{"formula": "SrNb6Sn6", "sg": "P6/mmm", "xc": "OFR2", "density of states N(E) averaged over approximately E_F ± 0.4 eV [states/eV per atom]": 0.566}
{"formula": "Na₂Fe₂OSe₂", "sg": "I4/mmm", "case": "neutral missing Na atom (v_{Na}), supercell size: 35 atoms", "xc": "r²SCAN", "density of states N(E) averaged over approximately E_F ± 0.4 eV [states/eV per atom]": 0.364, "spin polarisation in the vicinity of the Fermi level [%]": -66.93, "net spin magnetization integrated over the cell [Bohr magnetons]": 41, "maximum local spin moment [Bohr magnetons]": 3.574}
{"formula": "Ca₆LaTe₈", "sg": "I4/mmm", "case": "neutral missing Ca atom (v_{Ca}), supercell size: 30 atoms", "xc": "r²SCAN", "density of states N(E) averaged over approximately E_F ± 0.4 eV [states/eV per atom]": 0.640}
{"formula": "MoCuAl₂", "sg": "P4/mmm", "case": "neutral missing Cu atom (v_{Cu}), supercell size: 32 atoms", "xc": "HISS", "density of states N(E) averaged over approximately E_F ± 0.4 eV [states/eV per atom]": 0.218, "spin polarisation in the vicinity of the Fermi level [%]": 37.33, "maximum local spin moment [Bohr magnetons]": 0.715}
{"formula": "PtTe", "sg": "R-3m", "case": "Se substituting for Pt, 1 in 14", "xc": "r2SCAN+rVV10", "density of states N(E) averaged over approximately E_F ± 0.4 eV [states/eV per atom]": 0.443}
{"formula": "ScRuNiZn", "sg": "F4̄3m", "xc": "PBEsol", "density of states N(E) averaged over approximately E_F ± 0.4 eV [states/eV per atom]": 0.700}
{"formula": "ZrPtIn₅", "sg": "P4/mmm", "case": "Pb at the In position (Pb_{In}) (11-fold site), sublattice concentration 1/20", "xc": "rMS-RPBEl", "density of states N(E) averaged over approximately E_F ± 0.4 eV [states/eV per atom]": 0.453}
{"formula": "TiCoGe", "sg": "Pnma", "case": "Al substituting for Ge, 1 in 8", "xc": "HSE06", "density of states N(E) averaged over approximately E_F ± 0.4 eV [states/eV per atom]": 0.434}
{"formula": "Pt₂PdZn₄", "sg": "I4/mmm", "case": "neutral missing Pd atom (v_{Pd}), supercell size: 28 atoms", "xc": "HSE06", "density of states N(E) averaged over approximately E_F ± 0.4 eV [states/eV per atom]": 0.205}
{"formula": "Ta4IrCo", "sg": "P4/mcc", "case": "neutral Ta vacancy, 24-atom cell", "xc": "HISS", "density of states N(E) averaged over approximately E_F ± 0.4 eV [states/eV per atom]": 0.578}
{"formula": "Y₂CrFe", "sg": "R3m", "case": "vanadium at the Cr position, sublattice concentration 1/7", "xc": "r2SCAN+rVV10", "density of states N(E) averaged over approximately E_F ± 0.4 eV [states/eV per atom]": 1.083}
{"formula": "Ni3GeSi2", "sg": "P21/m", "xc": "r2SCAN+rVV10", "density of states N(E) averaged over approximately E_F ± 0.4 eV [states/eV per atom]": 0.299}
{"formula": "KSr₂Nb₃O₉", "sg": "P3̄m1", "case": "Ba at the Sr position (Ba_{Sr}), sublattice concentration 1/4", "xc": "BEEF-vdW", "density of states N(E) averaged over approximately E_F ± 0.4 eV [states/eV per atom]": 0.216}
{"formula": "TaWMo2P4", "sg": "P3m1", "case": "C substituting for P (next to 3 Mo and 3 Ta), 1 in 16", "xc": "TM", "density of states N(E) averaged over approximately E_F ± 0.4 eV [states/eV per atom]": 0.389}
{"formula": "Ag₂CuSnSe₄", "sg": "I4̄", "case": "neutral Cu-on-Sn antisite defect (Cu_{Sn}), supercell size: 32 atoms", "xc": "LDA", "density of states N(E) averaged over approximately E_F ± 0.4 eV [states/eV per atom]": 0.590}
{"formula": "La2Zn7Ga", "sg": "P-4m2", "case": "neutral Zn vacancy (site 5 of 5), 30-atom cell", "xc": "OFR2", "density of states N(E) averaged over approximately E_F ± 0.4 eV [states/eV per atom]": 0.604}
{"formula": "HfMoSi₄", "sg": "P4/mmm", "case": "neutral missing Mo atom (v_{Mo}), supercell size: 24 atoms", "xc": "PBEsol", "density of states N(E) averaged over approximately E_F ± 0.4 eV [states/eV per atom]": 0.390}
{"formula": "Ti₂NbWCu₂", "sg": "P4mm", "xc": "BEEF-vdW", "density of states N(E) averaged over approximately E_F ± 0.4 eV [states/eV per atom]": 0.787, "alloy formation enthalpy from the P4/nmm parent compounds TiWCu and TiNbCu [meV atom⁻¹]": 4.943}
{"formula": "dicobalt boride", "sg": "I4/mcm", "xc": "r²SCAN", "density of states N(E) averaged over approximately E_F ± 0.4 eV [states/eV per atom]": 0.657, "spin polarisation in the vicinity of the Fermi level [%]": -60.71, "maximum local spin moment [Bohr magnetons]": 1.398, "lab value": "ordered moment = 0.8 μB (tetragonal CuAl2-type, for Co)"}
{"formula": "AuIn₂", "sg": "Fm3̄m", "case": "Hf at the In position (Hf_{In}), 12.5% Hf doping", "xc": "HSE06", "density of states N(E) averaged over approximately E_F ± 0.4 eV [states/eV per atom]": 0.355}
{"formula": "Ca₂HfPt₄Ga₃", "sg": "P4̄m2", "case": "neutral Hf-on-Pt antisite defect (Hf_{Pt}) (site 2 of 3), supercell size: 30 atoms", "xc": "PBEsol", "density of states N(E) averaged over approximately E_F ± 0.4 eV [states/eV per atom]": 0.567}
{"formula": "rock-salt TiN", "sg": "Fm-3m", "case": "Li substituting for Ti, 1 in 16", "xc": "r2SCAN+rVV10", "density of states N(E) averaged over approximately E_F ± 0.4 eV [states/eV per atom]": 0.386}
{"formula": "Ba4AuGa", "sg": "P4/mmm", "xc": "r²SCAN", "density of states N(E) averaged over approximately E_F ± 0.4 eV [states/eV per atom]": 0.943}
{"formula": "Ti₃IrO", "sg": "I4/mcm", "case": "neutral H in an interstitial position (Hᵢ), supercell size: 30 atoms", "xc": "optPBE-vdW", "density of states N(E) averaged over approximately E_F ± 0.4 eV [states/eV per atom]": 0.847}
{"formula": "SrLaY₂Co", "sg": "P4/mmm", "case": "neutral Y-on-Sr antisite defect (Y_{Sr}), supercell size: 30 atoms", "xc": "r2SCAN+rVV10+SOC", "density of states N(E) averaged over approximately E_F ± 0.4 eV [states/eV per atom]": 1.131}
{"formula": "HfNb₃V₂N₆", "sg": "P3m1", "xc": "HSE06", "density of states N(E) averaged over approximately E_F ± 0.4 eV [states/eV per atom]": 0.203}
{"formula": "U3Ru2RhSn3", "sg": "P-6", "xc": "r²SCAN", "density of states N(E) averaged over approximately E_F ± 0.4 eV [states/eV per atom]": 1.073, "spin polarisation in the vicinity of the Fermi level [%]": 47.99, "maximum local spin moment [Bohr magnetons]": 2.045}
{"formula": "Y₂Zn₄GaAl₃", "sg": "P4̄m2", "case": "neutral Ga-on-Al antisite defect (Ga_{Al}) (4-fold site), supercell size: 30 atoms", "xc": "optB88-vdW", "density of states N(E) averaged over approximately E_F ± 0.4 eV [states/eV per atom]": 0.283}
{"formula": "Ag₂Cu", "sg": "P3̄m1", "case": "Ni at the Ag position (Ni_{Ag}) (site 2 of 3), sublattice concentration 1/24", "xc": "PBEsol", "density of states N(E) averaged over approximately E_F ± 0.4 eV [states/eV per atom]": 0.309}
{"formula": "Au₅Ag₆In₃", "sg": "P3m1", "case": "Sn at the In position (Sn_{In}) (site 3 of 3), 11.1% Sn doping", "xc": "PBEsol", "density of states N(E) averaged over approximately E_F ± 0.4 eV [states/eV per atom]": 0.289}
{"formula": "Y₃Ru₂Au", "sg": "P4/mmm", "case": "Li at the Au position (Li_{Au}), sublattice concentration 1/4", "xc": "r²SCAN", "density of states N(E) averaged over approximately E_F ± 0.4 eV [states/eV per atom]": 0.497}
{"formula": "Mo₃Co₂N", "sg": "P4₁32", "xc": "optB88-vdW", "density of states N(E) averaged over approximately E_F ± 0.4 eV [states/eV per atom]": 1.014, "spin polarisation in the vicinity of the Fermi level [%]": -29.28, "maximum local spin moment [Bohr magnetons]": 0.914}